| compound | space group | case | observed | functional | remark | total magnetic moment per atom [Bohr magnetons per atom] |
|---|---|---|---|---|---|---|
| Li2EuGeS4 | I-42m | +1.5% biaxial strain in the (100) plane, other dimensions held | - | DFT-PBEsol | - | 0.88 |
| WV2S4Se2 | P-6m2 | on the lattice of WTa2S4Se2 | - | HSE06+D3(BJ) | - | 0.23 |
| Mg2CoCuN2 | Pmmm | - | - | DFT-PBEsol | - | 0.00 |
| austenite (Fe) | - | -0.5% uniaxial strain along [110] | Fe (fcc, Fm-3m): saturation moment per atom = 2.5 μB (film, metastable fcc, epitaxial, high-spin, lattice constant 3.65 A) | r²SCAN+SOC | - | 2.80 |
| U2Fe3Sn | P63/mmc | - | - | DFT (LDA) | doubtful | 0.30 |
| Na2FeH4 | Fmmm | spins 120° spiral | - | SOGGA | - | 0.00 |
| NiGaF5 | Immm | on the lattice of ZnGaF5 | - | HLE17 | - | 0.29 |
| RbSmO2 | R-3m | +0.75% uniaxial strain along [0001] | - | DFT-r2SCAN | - | 1.25 |
| CaMnF6 | R-3 | - | - | DFT-r2SCAN | - | 0.38 |
| Sr3Ru2O7 | I4/mmm | - | - | AM05 | - | 0.24 |
| spinel CdCr2S4 | Fd-3m | - | saturation moment per atom = 0.8286 μB (single crystal, 4.5 K, SQUID magnetometry at 1 T) | DFT-PBEsol | - | 0.86 |
| ordered Ba0.5Sr0.5Cr2O4 | P-31m | - | - | DFT-r2SCAN | - | 0.86 |
| Ti2PtAl3 | P6_3/mmc | +1% biaxial strain in the (0001) plane | - | DFT-PBEsol | doubtful | 0.08 |
| WCo7 | Fm-3m | +1% biaxial strain in the (001) plane | - | DFT-PBEsol | - | 0.96 |
| TiAl3-type VPt3 | - | +1.5% biaxial strain in the (100) plane | unstrained VPt3 (I4/mmm): saturation moment per atom = 0.025 μB (4.2 K, high-field magnetization to 150 kOe) | DFT (LDA) | - | 0.13 |
| PuRu3B2 | P6/mmm | - | - | DFT-HSE06 | - | 0.68 |
| PtCuF4 | Immm | +3% uniaxial strain along [100], other dimensions held | - | r²SCAN+D3(BJ) | - | 0.11 |
| ordered NbReSe2.5Te1.5 | P3m1 | - | - | GAM | - | 0.12 |
| FeNiB2 | Amm2 | - | - | DFT (LDA) | - | 0.17 |
| URh2Sn2 | I4/mmm | - | - | PBEsol+SOC | not the ground state | 0.00 |
| CeMgPO | R-3m | - | - | DFT-PBEsol | - | 0.25 |
| Cu2InO4 | I41/a | - | - | DFT-r2SCAN | - | 0.14 |
| Nb2Co | P-3m1 | on the lattice of Nb2Ru | - | LDA (VWN) | - | 0.35 |
| WMn2AlB4 | Pmmm | - | - | BEEF-vdW | - | 0.34 |